First-principles data

Task: estimate the WC result for GaAlSb2 (space group P-4m2).
Answer: calculated band gap 0.42 eV

Q: What does GGA-PBE give for Ba2MnHgS4 (space group P4/mmm)?
A: The volume is 30.1 Å³ per atom.

Q: What does GGA-PBEsol give for Si3As4 (space group No. 159) (under biaxial strain of -3.6% in the (0001) plane)?
A: The lowest optical phonon at the zone centre (negative if imaginary) is 42.35 cm⁻¹.

Q: What does SevenNet-l3i5 (machine-learned potential) give for CdPb2Te3 (space group P-3m1)?
A: The elastic constant C44 is 17.41 GPa, the Poisson's ratio (Hill average) is 0.335, the longitudinal speed of sound in a polycrystal is 2.824 km/s, the transverse speed of sound in a polycrystal is 1.406 km/s and the elastic Debye temperature is 146.2 K.

Q: What does MS2 give for Li2TaSbO6 (space group No. 83)?
A: The volume is 11.2 Å³ per atom.

Task: estimate the GGA-PBE result for YSc4Al2N7 (space group No. 107) (under biaxial strain of -0.8% in the (100) plane).
Answer: volume 11.2 Å³ per atom

Task: estimate the GGA-PBE result for Co3NiSi8 (space group No. 166).
Answer: volume 12.9 Å³ per atom

Q: What does revTPSS give for IrRhAl2 (space group P4/mmm) (-1% biaxial strain in the (001) plane)?
A: The calculated band gap is 0.00 eV.

Task: estimate the HSE06@PBE result for In4Ga4SSe7 (space group Pm).
Answer: calculated band gap 1.21 eV

Q: What does r²SCAN give for AgPbLaTeO6 (space group No. 216)?
A: The formation energy is -1.53 eV per atom.

Task: estimate the GGA-PBEsol result for Hg2SeTe (space group P3m1) (+1% uniaxial strain along [11-20]) (remark: doubtful: the gap is so narrow that the bands may be crossed or inverted).
Answer: calculated band gap 0.02 eV

Task: estimate the MACE-MPA-0 (machine-learned potential) result for Ag3In3Sn2 (space group No. 6).
Answer: formation energy 0.01 eV per atom

Q: What does GGA-PBEsol give for ordered Zr0.5Ti0.5O2 (space group No. 115) (under an applied pressure of 2 GPa) (remark: doubtful)?
A: The electron effective mass is 0.98 electron masses.

Q: What does GGA-PBE give for Li2SnF6 (space group No. 162) (uniaxial strain ε = +0.5% along [11-20])?
A: The lattice constant a is 5.047 Å, the lattice constant c is 4.625 Å, the density is 4.001 g/cm³, the mean distance to the nearest neighbour is 2.018 Å, the shortest distance from Li to its first shell of neighbours is 2.053 Å and the longest distance from Li to its first shell of neighbours is 2.065 Å.
As measured, unstrained Li2SnF6 (α, Li2ZrF6 type, P-31m) has a = 4.95, c = 4.56 Å (low-temperature phase).

Q: What does GGA-PBE give for Hf2CN (space group No. 8)?
A: The density of states within about 0.4 eV of the Fermi level is 0.341 states/eV per atom and the energy relative to the C2/m order is -4.304 meV/atom.

Q: What does r²SCAN give for AgPbCr2F9 (space group No. 15)?
A: The largest spin moment on one atom is 2.870 μB.

Q: What does B3LYP give for Ca3AsSb (space group No. 25)?
A: The calculated band gap is 1.76 eV.

Q: What does GGA-PBE give for CuAlS2 (space group No. 31)?
A: The formation energy is -0.73 eV per atom.

Task: estimate the PBE+D3(BJ) result for CuInSn (space group No. 107).
Answer: lattice constant a 3.156 Å, lattice constant c 12.27 Å, density 8.073 g/cm³ and mean distance to the nearest neighbour 2.845 Å

Task: estimate the MS2 result for cubic InN (uniaxial strain ε = +3% along [110]).
Answer: volume 15.7 Å³ per atom
Measurements on unstrained InN (P63mc) find a volume of 15.39 Å³/atom (diffraction).

Task: estimate the HSE06@PBE result for an atomically thin sheet of SnO (-1.5% uniaxial strain along the shortest lattice vector).
Answer: calculated band gap 3.95 eV

Q: What does PET-OMAD-S (machine-learned potential) give for W2MoO9 (space group No. 65) (under biaxial strain of +1% in the (010) plane)?
A: The volume is 15.3 Å³ per atom.

Task: estimate the GGA-PBEsol result for Ni (space group Fm-3m).
Answer: volume 10.4 Å³ per atom
In the lab, it shows a volume of 10.94 Å³/atom (293 K, diffraction).

Q: What does DFT-LDA give for Rb2CdF2Cl2 (space group No. 123) (at the lattice parameters of K2CdF2Cl2)?
A: The calculated smallest direct gap is 3.661 eV.

Task: estimate the GGA-PBE result for ScBi2FeO6 (space group No. 146) (remark: doubtful).
Answer: hole mass (harmonic mean over directions) 3.073 m_e

Q: What does MACE-MPA-0 (machine-learned potential) give for CaZn3O4 (space group I-42m)?
A: The volume is 13.6 Å³ per atom.

Q: What does GGA-PBEsol give for an atomically thin sheet of In2GaBi3S9 (remark: doubtful)?
A: The electron affinity is 4.66 eV.

Task: estimate the GGA-PBE result for chalcopyrite CuGaS2 (space group No. 122).
Answer: calculated smallest direct gap 0.579 eV
As measured, CuGaS2 (I-42d) has a band gap of 2.5 eV (chalcopyrite).

Q: What does PBE+D3(BJ) give for NbMoS4 (space group No. 187) (+1.5% strain along the [11-20] axis, no transverse cell relaxation)?
A: The mean distance to the nearest neighbour is 2.431 Å, the shortest distance from Nb to its first shell of neighbours is 2.449 Å and the longest distance from Nb to its first shell of neighbours is 2.457 Å.

Task: estimate the GGA-PBEsol result for rutile SnO2 (space group No. 136) (+1.6% strain along the [001] axis, no transverse cell relaxation) (remark: without LO-TO splitting).
Answer: highest zone-center phonon 719 cm⁻¹
Measurements on unstrained SnO2 (rutile, P42/mnm) find a highest zone-centre phonon of 776 cm⁻¹ (single crystal, B2g, Raman).

Task: estimate the GGA-PBEsol result for TiGeSi (space group F222) (+1% biaxial strain in the (001) plane).
Answer: longest distance from Si to its first shell of neighbours 2.842 Å and strain normal to the (001) plane -0.345 %

Q: What does WC give for V2W2CN3 (space group No. 25) (under biaxial strain of +2% in the (001) plane)?
A: The density of states within about 0.2 eV of the Fermi level is 0.307 states/eV per atom.